| crystal | space group | system | theory | remark | result | experimental value |
|---|---|---|---|---|---|---|
| Sc2YN3 | P-3m1 | - | PET-OMat-S (machine-learned potential) | - | G_H 134.0 GPa; Hill Young's modulus E_H 321.0 GPa; second-order elastic constant C11 355.9 GPa; second-order elastic constant C12 92.86 GPa; second-order elastic constant C13 80.65 GPa; second-order elastic constant C33 373.5 GPa | - |
| Li2GaAlO4 | C2221 | - | SevenNet-l3i5 (machine-learned potential) | - | ΔH_f -2.38 eV/atom | - |
| (100) Hg2Mg surface | I4/mmm | 7.8 Å film | PBEsol | doubtful: it includes the strain energy of another functional's geometry | specific surface energy 0.66 J m⁻² | - |
| HfGeSi4N8 | I-4 | - | PBEsol | doubtful: the cell and its end members may not have kept one structure | formation energy referenced to the I-42d phases of GeSi2N4 and HfSi2N4 69.86 meV/atom | - |
| wurtzite cadmium(II) sulfide | P6_3mc | magnesium-on-cadmium substitution (Mg_Cd), 1 in 18 | r2SCAN | - | substitutional energy -1.67 eV | - |
| ordered Cd0.2Zn0.8S0.8Te0.2 | R3m | - | PBE | - | ΔH_f -0.65 eV/atom | - |
| 3R-molybdenum(IV) telluride | R3m | 2D sheet, 1 layer | rVV10 | - | ionization potential 5.02 eV | MoTe2 (P63/mmc): ionisation energy = 4.9 eV ((0001) face, photoemission) |
| Al3Co2 | C2/m | - | r2SCAN | - | DOS within ~0.2 eV of E_F 0.473 states/eV per atom | - |
| orthorhombic vanadia | Pmmn | - | PBEsol | - | calculated E_g^dir 2.033 eV | smallest direct gap = 2.3 eV (powder, diffuse reflectance) |
| TaSiC2 | R3m | (11-20) surface, 6.4 Å film | PBE | - | specific surface energy 1.79 J m⁻² | - |
| YZrPt2 | Amm2 | (010) surface, 5.3 Å film | PBEsol | - | specific surface energy 1.67 J m⁻² | - |
| PtPdGeSi | Pmc21 | (010) surface, 18.5 Å film | r2SCAN | doubtful: it includes the strain energy of another functional's geometry | specific surface energy 1.85 J m⁻² | - |
| ordered Mg0.125Cd0.125Zn0.75O | Cm | phosphorus-on-oxygen substitution (P_O) (site 2 of 6), 1 in 16 | r2SCAN | - | substitutional energy 4.73 eV | - |
| NiFe4 | C2/m | - | PBE | - | total magnetic moment per atom 2.17 μB/atom | Fe0.8Ni0.2 (alloy): saturation moment per atom = 2.22 μB |
| La2C3 | I-43d | - | PBE+D4 | - | DOS within ~0.4 eV of E_F 0.656 states/eV per atom | - |
| ordered K0.5Na0.5Ta0.5Nb0.5O3 | Pmmm | - | revPBE | - | electron effective mass m* 0.41 m0 | - |